Simulation summary

Compound	Space group	Case	Theory	Calculated band gap [eV]	observed
cubic InTe	No. 225	ε_[111] = -1%, uniaxial	HISS	0.00	unstrained InTe (tetragonal TlSe-type, I4/mcm): band gap 0.4 eV (77 K, scanning tunnelling spectroscopy)